Crystal & Space group & System & Functional & Remark & Result & experimental value \\
\hline
monoclinic CuPtAg4 & #12 & - & HISS & - & lowest optical phonon at the zone centre (negative if imaginary) 65.18 cm⁻¹ & - \\
hexagonal LaAu2Zn3 & #191 & with the lattice vectors of LaRh2Zn3 & r²SCAN+SOC & - & density of states within about 0.2 eV of the Fermi level 0.532 states/eV per atom & - \\
zinc-blende magnesium selenide & #216 & - & r²SCAN & - & calculated smallest direct gap 3.338 eV & band gap 4.05 eV (zinc blende, 300 K) \\
tetragonal InO (indium monoxide) & #139 & - & PBEsol+D3 & - & volume 17.8 Å³ per atom & - \\
Zr2TiAuN & P4/mmm & - & MACE-MPA-0 (machine-learned potential) & - & lowest optical phonon at the zone centre (negative if imaginary) 74.79 cm⁻¹ & - \\
tetragonal TiRh2Ge2 & #139 & ε_biax = +3% in the (001) plane, all other strains zero & r²SCAN & - & mean distance to the nearest neighbour 2.562 Å; shortest distance from Ti to its first shell of neighbours 3.117 Å; longest distance from Ti to its first shell of neighbours 3.260 Å & - \\
rhombohedral Sr2TeBr2 & #166 & under uniaxial strain of +2.25% in the [0001] direction, other dimensions fixed & HSE06+D3 & - & calculated band gap 3.71 eV & - \\
InGe & Fd-3m & - & TM & doubtful & mean Fermi velocity 10.53 10⁵ m/s & - \\
rhombohedral Au5Pb & #155 & - & r²SCAN & - & bulk modulus 112 GPa & - \\
orthorhombic NbPtZn & #63 & - & PBEsol & - & bulk modulus 199 GPa & - \\
bct Si & I4/mmm & - & r²SCAN & - & volume 21.2 Å³ per atom & Si (Fd-3m): volume 20.02 Å³/atom (298 K, diffraction) \\
tetragonal YB2 (yttrium diboride) & #139 & - & LDA & - & lowest optical phonon at the zone centre (negative if imaginary) 220.5 cm⁻¹ & - \\
tetragonal ordered Cd0.8Hg0.2Se0.2Te0.8 & #82 & under uniaxial strain of +1.2% in the [110] direction & Stillinger-Weber (force field) & without LO-TO splitting & top optical phonon 229 cm⁻¹ & - \\
triclinic ordered CaAs0.25P2.75 & #1 & -2% (100) biaxial strain & PBEsol & - & energy relative to the unstrained cell 3.837 meV/atom; mean in-plane stress, positive in tension -1.515 GPa & - \\
rhombohedral InGeSbSe4 & #160 & shear strain of +4.5% between the [11-20] and [0001] directions & HSE06 & - & calculated smallest direct gap 0.264 eV & - \\
cubic VNb & #227 & - & r²SCAN & - & volume 15.8 Å³ per atom & - \\